compound	space group	case	method	remark	result	measured
rhombohedral SnGa7	R3, No. 146	-	PBE	-	lowest zone-center optical phonon frequency (negative if imaginary) 30.87 cm⁻¹	-
LiGaGe-type lithium zinc antimonide	-	P = 6 GPa	PBE	-	hole effective mass (harmonic mean over directions) 0.167 mₑ	-
trigonal In3GaTeSe3	P3m1, No. 156	+2% uniaxial deformation along [11-20]	PBE+D3(BJ)	-	energy relative to the unstrained structure 1.849 meV/atom; tension-positive uniaxial stress 1.047 GPa	-
Sc6In2CN	Fm-3m	-	PET-OMat-S (machine-learned potential)	-	mean atomic volume 18 Å3/atom	-
monoclinic YScAl2O6	P21/c, No. 14	-	PBE	doubtful: it includes the strain energy of another functional's geometry	ΔHf -3.1 eV atom⁻¹	-
trigonal TiSi2C3	P3m1, No. 156	-	PET-OMat-S (machine-learned potential)	-	ΔHf -0.1 eV atom⁻¹	-
monoclinic PbCdSe2	Cm, No. 8	-	r²SCAN+rVV10	-	density of states within about 0.2 eV of the Fermi energy 0.052 states/eV per atom	-
fluorite cadmium fluoride	-	-	PBE	without LO-TO splitting	highest phonon wavenumber at q = 0 (without LO–TO splitting) 287 cm⁻¹	highest zone-centre phonon 315 cm⁻¹ (300 K, Raman scattering)
tetragonal ordered CdS0.5Se0.5	P-4m2, No. 115	-	PBE	-	lowest zone-center optical phonon frequency (negative if imaginary) 46.04 cm⁻¹	-
CdMnTe2	Cm	+1.5% uniaxial strain along [100]	SevenNet-l3i5 (machine-learned potential)	-	mean atomic volume 34 Å3/atom	-
orthorhombic BaMgTi2O6	Amm2, No. 38	-	PBEsol	-	calculated energy band gap 2.8 eV	-
monoclinic bismuth monoselenide	P21/c, No. 14	-	LDA	-	mean atomic volume 29 Å3/atom	BiSe (Fm-3m): volume 26.87 Å³/atom (diffraction)